DFT results

[GGA-PBEsol] GaAl4As5 (Imm2, orthorhombic), (100) slab, film 4.1 angstroms in thickness: ionization potential = 5.60 eV
[PBE+D3(BJ)] Al5P3As2 (R3m, rhombohedral), (11-20) slab, film 5.9 angstroms in thickness: ionization potential = 5.45 eV
[HSE06 hybrid DFT] indium monotelluride (P6_3/mmc, hexagonal), two-dimensional (2D) nanosheet, layer count 1: ionization potential = 5.87 eV
[r2SCAN meta-GGA] KSnAs, slab cut parallel to the (10-10) plane, thickness of about 7 Å, with substitution of the outermost As by P: ionization potential = 3.13 eV
[GGA-PBE] Al2CTe (R3m, rhombohedral), (11-20) slab, film 3.6 angstroms in thickness: ionization potential = 4.98 eV
[PBE+D3] SnGeSe4, two-dimensional (2D) nanosheet: ionization potential = 5.81 eV
[r²SCAN+D4] chalcopyrite silver thiogallate, (110) slab, film 8.2 angstroms in thickness: ionization potential = 6.23 eV
[DFT-LDA] cotunnite (PbCl2) (Pnma), (010) surface, 9.0 Å film: ionization potential = 6.95 eV
[GGA-PBE] HgCdSTe (R3m, rhombohedral), (11-20) slab, film 4.4 angstroms in thickness: ionization potential = 5.50 eV
[r²SCAN+D4] In3Te2S, two-dimensional (2D) nanosheet (remark: doubtful): ionization potential = 5.70 eV
[PBE0@PBE] gamma-stannous fluoride (P4_12_12, tetragonal), (001) slab, film 8.2 angstroms in thickness: ionization potential = 6.78 eV
[MS2] rock-salt magnesium sulfide, (001) slab, film 7.8 angstroms in thickness: ionization potential = 5.75 eV
[PBE+D3] dicopper tin trisulfide (Cc, monoclinic), (010) slab, film 11.4 angstroms in thickness: ionization potential = 4.91 eV [expt.: Cu2SnS3 (Cc): ionisation energy 5.18 eV (powder, photoemission yield spectroscopy)]
[PBE0@PBE] AlB2P3 (Cmc2_1, orthorhombic), (110) slab, film 10.3 angstroms in thickness: ionization potential = 5.90 eV
[optB88-vdW] 1T-hafnium disulfide (P-3m1, trigonal), two-dimensional (2D) nanosheet, layer count 1: ionization potential = 6.62 eV
[SCAN] SnSi5 (P3m1), (11-20) surface, 5.9 Å film, hydrogen-capped: ionization potential = 5.03 eV
[GGA-PBE] sodium aurate (C2/m, monoclinic), (100) slab, film 8.9 angstroms in thickness: ionization potential = 5.51 eV
[RPBE] CuPt-ordered InGaAs2 (R3m), (11-20) surface, 8.3 Å film: ionization potential = 4.77 eV
[HSE06@PBE] beta-silicon nitride (P6_3/m, hexagonal), (0001) slab, film 4.4 angstroms in thickness: ionization potential = 6.73 eV
[RPBE] InGaN2 (Cm, monoclinic), (010) slab, film 8.4 angstroms in thickness: ionization potential = 5.32 eV
[GGA-PBEsol] HgCdS2 (P63mc), (10-10) surface, 10.8 Å film: ionization potential = 5.62 eV
[GGA-PBEsol] Al4N3P (P3m1, trigonal), (11-20) slab, film 6.5 angstroms in thickness: ionization potential = 4.91 eV
[GGA-PBE] silica (I-4, tetragonal), (110) slab, film 6.3 angstroms in thickness: ionization potential = 8.13 eV [expt.: SiO2 (amorphous): ionisation energy 9.4 eV]
[HSE06 hybrid DFT] HfZrSe4 (I-4m2, tetragonal), (100) slab, film 10.5 angstroms in thickness: ionization potential = 6.24 eV
[GGA-PBEsol] SnSi7 (Cmm2, orthorhombic), (010) slab, 4.8 Å slab, dangling bonds saturated with H: ionization potential = 4.73 eV
[GGA-PBEsol] B1 potassium fluoride, (001) slab, film 16.3 angstroms in thickness: ionization potential = 5.80 eV [expt.: KF (Fm-3m): ionisation energy 10.44 eV (photoelectric threshold)]
[GGA-PBE] HfZrO4 (I41/a), (110) surface, 7.1 Å film: ionization potential = 5.70 eV
[GGA-PBE] diamond-cubic Ge (Fd-3m), (111) surface, 10.0 Å film, hydrogen-capped: ionization potential = 4.51 eV
[PBE+D3(BJ)] aluminium chloride (C2/m, monoclinic), two-dimensional (2D) nanosheet, layer count 1: ionization potential = 7.90 eV
[HSE06+D3(BJ)-ATM] yttrium niobate (P2_1, monoclinic), (100) slab, film 15.3 angstroms in thickness: ionization potential = 7.86 eV
[HSE06@PBE] boron nitride (Fmm2, orthorhombic), two-dimensional (2D) nanosheet, 4 layers thick: ionization potential = 6.49 eV
[rev-vdW-DF2] Cr2Cl3Br3 (R3, rhombohedral), two-dimensional (2D) nanosheet, layer count 1 (remark: doubtful): ionization potential = 6.36 eV